SnMoSe4 (P2/m) | r²SCAN (remark: doubtful: it includes the strain energy of another functional's geometry) | formation energy per atom: -0.37 eV/atom
B2 GaRu (Pm-3m) | PW91 | formation energy per atom: -0.26 eV/atom [experiment: formation enthalpy -70.8 kJ/mol (give or take 0.024, by direct synthesis calorimetry)]
ordered Zr0.5Ti0.5SnS4 (C2/m) | BLYP (remark: doubtful: it includes the strain energy of another functional's geometry) | formation energy per atom: -0.77 eV/atom
AsGa2N (R3m) | PBE+D3(BJ) | formation energy per atom: -0.08 eV/atom
O6Pb2SnTi (P4/mmm) | GGA-PBE (remark: doubtful: it includes the strain energy of another functional's geometry) | formation energy per atom: -1.78 eV/atom
Ti2PtS2Se4 (P3m1) | rev-vdW-DF2 | formation energy per atom: -0.95 eV/atom
BiFeO3 (Pm-3m) | revPBE | formation energy per atom: -0.99 eV/atom
N8NbTi7 (C2/m) | PET-OMAD-S (machine-learned potential) | formation energy per atom: -1.87 eV/atom
NbSiC2 (P3m1), P3m1 order with 38% unlike pairs | BLYP (remark: doubtful: it includes the strain energy of another functional's geometry) | formation energy per atom: -0.04 eV/atom
Au2Ge2Te5 (P-3m1) | MACE-MPA-0 (machine-learned potential) (remark: doubtful: it includes the strain energy of another functional's geometry) | formation energy per atom: -0.07 eV/atom
Hf3Ti2N5 (Immm) | PET-OMat-S (machine-learned potential) | formation energy per atom: -1.78 eV/atom
BaO9Sr2Ti3 (Cmmm) | GGA-PBE | formation energy per atom: -3.13 eV/atom